At the PBE level, LuMn5Sn (Pnma) shows a formation energy of 0.0 eV/atom.
At the vdW-DF-cx level, ordered Cd0.5Hg0.5Se (P-4m2) (at 4 GPa) shows a volume of 27 Å³/atom.
According to MACE-MPA-0 (machine-learned potential), CO2 (I-4m2) has a formation energy of -1.1 eV/atom.
At the r²SCAN+rVV10 level, Sr2ZrRuO6 (I4/m) (-4.5% biaxial strain in the (001) plane) (remark: doubtful: the average over energy may be far from the value at the Fermi level itself, and can even change the other way) shows a density of states within about 0.2 eV of the Fermi level of 0.280 states/eV per atom.
At the PBEsol level, Hf3AuZn2 (P-3m1) (+1% uniaxial strain along [0001]) shows a mean transverse strain of -0.318 %.
At the rigid-ion Morse (force field) level, SrZrO3 (R3m) (remark: doubtful) shows a volume of 14 Å³/atom. Measurements on SrZrO3 (Pnma) find a volume of 13.79 Å³/atom (diffraction).
According to PET-OMat-S (machine-learned potential), Zr5AgSb3 (P6_3/mcm) (-0.8% uniaxial strain along [11-20]) has an energy relative to the unstrained cell of 0.690 meV/atom and a uniaxial stress, positive in tension of -1.268 GPa.
According to PBEsol, HfZr2Nb2N5 (Cm) (+3% uniaxial strain along [010], other dimensions held) (remark: doubtful) has an energy relative to the unstrained cell of 14.81 meV/atom.
According to MACE-MPA-0+D3(BJ) (machine-learned potential), TaNbSb2 (Imm2) has a lowest optical phonon at the zone centre (negative if imaginary) of 104.7 cm⁻¹.
At the PET-OMat-S (machine-learned potential) level, ordered EuS0.5Te0.5 (P4/mmm) (remark: without LO-TO splitting) shows a highest zone-center phonon frequency of 149 cm-1.
At the TPSS level, CuSn2 (I4/mmm) shows a volume of 21 Å³/atom.
According to PBE, Mn3Ge (P6_3/mmc) has a volume of 12 Å³/atom.